First-principles data

- Th2Au (space group No. 140): r2SCAN atomic volume 28.0 Å³/atom [experiment: volume 27.79 Å³/atom (diffraction)]
- CsCaPO4 (cesium calcium phosphate) (space group No. 173): r²SCAN+rVV10 atomic volume 18.8 Å³/atom
- Dy5Pd2In (space group No. 123): r2SCAN atomic volume 25.1 Å³/atom
- Rb2KLaF6 (space group No. 14): r2SCAN atomic volume 21.2 Å³/atom
- GdRh2B2C (space group No. 139): r2SCAN atomic volume 12.4 Å³/atom
- KNaMoO4 (space group No. 63): r2SCAN atomic volume 16.8 Å³/atom
- ThIr (space group Cmcm): PBE atomic volume 23.6 Å³/atom
- Pd4Zn (space group I4/m): r2SCAN atomic volume 14.6 Å³/atom
- YMo6Se8 (space group R-3): r2SCAN atomic volume 20.6 Å³/atom
- half-Heusler YNiSb: r2SCAN atomic volume 21.1 Å³/atom [experiment: volume 20.96 Å³/atom (diffraction)]
- NaLi2 (space group P63/mmc): r2SCAN atomic volume 27.1 Å³/atom
- Th3RhIr2Sn3 (space group No. 189): r2SCAN atomic volume 22.7 Å³/atom
- Ca5Pd2Sn (space group No. 140): r2SCAN atomic volume 28.0 Å³/atom
- TlZnCl3 (space group No. 194): r²SCAN+rVV10 atomic volume 24.0 Å³/atom
- Li2PbO3 (lithium metaplumbate) (space group No. 12): r²SCAN+rVV10 atomic volume 10.7 Å³/atom
- half-Heusler LuAuPb: r²SCAN+rVV10 atomic volume 24.8 Å³/atom
- bismoclite (bismuth oxychloride): r²SCAN+D4 atomic volume 18.7 Å³/atom [experiment: volume 18.49 Å³/atom (293 K, diffraction)]
- TmRuSi (space group No. 129): r2SCAN atomic volume 18.5 Å³/atom
- PbSnF8 (space group No. 123): r²SCAN+rVV10 atomic volume 13.4 Å³/atom
- Ti3Sn2C2 (space group No. 164): PBE atomic volume 15.2 Å³/atom
- DyRhSn (space group No. 189): r2SCAN atomic volume 20.8 Å³/atom
- CaIr (space group Pm-3m): PBE atomic volume 19.8 Å³/atom
- Rh(HF2)F2 (space group No. 14): r2SCAN atomic volume 11.0 Å³/atom
- CrB-type molybdenum monoboride: r2SCAN atomic volume 10.3 Å³/atom [experiment: MoB (I41/amd): volume 10.23 Å³/atom (diffraction)]
- PdPb2 (space group No. 164): r2SCAN atomic volume 25.4 Å³/atom [experiment: PdPb2 (I4/mcm): volume 22.95 Å³/atom (diffraction)]
- cubic Laves phase PuNi2 (space group Fd-3m): r2SCAN atomic volume 14.9 Å³/atom [experiment: volume 15.29 Å³/atom (diffraction)]
- InOCl (space group P4/nmm): HSE06+D3 atomic volume 15.2 Å³/atom
- ErBiGeO5 (space group No. 61): r2SCAN atomic volume 13.8 Å³/atom [experiment: volume 13.86 Å³/atom (diffraction)]
- Ba3IrC (space group No. 71): r²SCAN+rVV10 atomic volume 39.1 Å³/atom
- PrPdSn (space group No. 189): r2SCAN atomic volume 23.4 Å³/atom [experiment: PrPdSn (Pnma): volume 23.26 Å³/atom (diffraction)]
- LaCuP (space group P63/mmc): r2SCAN atomic volume 20.0 Å³/atom
- YRhSn2 (space group No. 63): r2SCAN atomic volume 21.7 Å³/atom